As measured, TmPO4 (I41/amd) has a Young's modulus of 162 GPa (polycrystal, 98% dense) and a Poisson's ratio of 0.303 (polycrystal, 98% dense). At the optB88-vdW level, zircon-type thulium phosphate shows a G_iso of 71.6 GPa, a polycrystalline elastic modulus E of 187 GPa, an orientation-averaged Poisson's ratio of 0.303, a C11 of 300 GPa, a C12 of 32.9 GPa and a C13 of 102 GPa.

In the lab, ZrNiSn (F-43m) shows a shear modulus of 75.1 GPa (half-Heusler, isotropic polycrystal, printed as c44, RUS), a Young's modulus of 187.7 GPa (half-Heusler, polycrystal, hot-pressed, RUS) and a Poisson's ratio of 0.262 (half-Heusler, polycrystal, RUS). At the PBE+D3 level, half-Heusler zirconium nickel tin shows a G_iso of 79.1 GPa, a polycrystalline elastic modulus E of 198 GPa, an orientation-averaged Poisson's ratio of 0.250, a C11 of 254 GPa, a C12 of 70.5 GPa and a C13 of 70.5 GPa.